At the GGA-PBE level, srebrodolskite (dicalcium ferrite) shows a spin moment of Fe of 3.48 μB. Experiment gives Ca2Fe2O5 (Pnma) an ordered moment of 4.5 μB (for Fe, 4.2 K).

At the r²SCAN+D3 level, calcite-type ferrous carbonate (remark: D3 may have made this false) shows a spin moment of Fe of 3.42 μB. Experiment gives it an ordered moment of 5 μB (calcite type, for Fe, neutron diffraction).

According to vdW-DF2, Fe3Al2Si4 [Cmcm] has a spin moment of Fe of 0.00 μB.

At the RPBE level, Fe₂VSn [Fm3̄m, cubic] shows a spin moment of Fe of 1.66 μB and a spin moment of V of 0.00 μB.

At the r2SCAN meta-GGA level, franklinite (ZFO) shows a spin moment of Fe of 3.89 μB. In the lab, it shows an ordered moment of 4 μB (for Fe, 4.2 K).

At the HSE06+D3 level, ilmenite ferrous titanate (remark: D3 may have made this false) shows a spin moment of Fe of 3.42 μB. When FeTiO3 (R-3) is measured, the ordered moment is 4 μB (ilmenite, for Fe).

According to vdW-DF2, orthorhombic LuFeO₃ has a spin moment of Fe of 3.53 μB. In experiments on LuFeO3 (P63cm), the ordered moment is 2.84 μB (for Fe, 6 K, neutron diffraction).

At the r2SCAN meta-GGA level, sodium ferrite (NaFeO₂) [Pna2₁, orthorhombic] shows a spin moment of Fe of 3.49 μB. In the lab, it shows an ordered moment of 4.2 μB (β, for Fe, 290 K).

At the BLYP level, ferrous orthotitanate (Fe₂TiO₄) [Imma, orthorhombic] shows a spin moment of Fe of 3.23 μB. Measurements on Fe2TiO4 (phase not stated) find an ordered moment of 4.2 μB (for Fe, 4.2 K).

At the revTPSS level, ε-iron monosilicide shows a spin moment of Fe of 0.00 μB.

According to GGA-PBE, cadmium iron oxide spinel ferrite has a spin moment of Fe of 3.62 μB.

According to RPBE, MgFe2O4 [Imma] has a spin moment of Fe of 3.57 μB. As measured, MgFe2O4 (spinel, Fd-3m) has an ordered moment of 2.48 μB (for Fe, Fe3+ on octahedral B site, 14 mol% Mg on A sites, neutron diffraction).